First-principles data

[r2SCAN+rVV10] PaBiSb (space group P4/nmm, tetragonal): shear elastic modulus = 43 GPa, elastic modulus = 110 GPa
[r2SCAN+rVV10] NbXeIBr4 (space group P-1, triclinic), non-spin-polarized: shear elastic modulus = 4 GPa, elastic modulus = 10 GPa
[r²SCAN] Nb2RuB2H (space group P4/mbm, tetragonal): shear elastic modulus = 163 GPa, elastic modulus = 409 GPa
[r²SCAN] Be2SiO4 (space group Imma): shear elastic modulus = 172 GPa, elastic modulus = 417 GPa; vs measured: Be2SiO4 (R-3): shear modulus 98.9 GPa (isotropic average of measured elastic constants)
[r2SCAN+rVV10] RbNaTe3 (space group Cmc2_1, orthorhombic): shear elastic modulus = 7 GPa, elastic modulus = 18 GPa
[PBE] DyNiO3 (space group Pnma): shear elastic modulus = 72 GPa, elastic modulus = 190 GPa
[r²SCAN] IrBeGe (space group Pnma): shear elastic modulus = 102 GPa, elastic modulus = 260 GPa
[r2SCAN+rVV10] CaPtTeO6 (space group P312, trigonal): shear elastic modulus = 57 GPa, elastic modulus = 148 GPa
[r²SCAN] BaEuBe2Si2 (space group P-3m1, trigonal): shear elastic modulus = 48.9 GPa, elastic modulus = 115 GPa
[r²SCAN] Li2PdO2 (space group I4/mmm, tetragonal): shear elastic modulus = 57 GPa, elastic modulus = 141 GPa
[r²SCAN] Eu3Pt7B2 (space group R-3m, rhombohedral): shear elastic modulus = 68 GPa, elastic modulus = 177 GPa
[r2SCAN+rVV10] GdBi3O4Cl4 (space group Pmm2, orthorhombic): shear elastic modulus = 36 GPa, elastic modulus = 89 GPa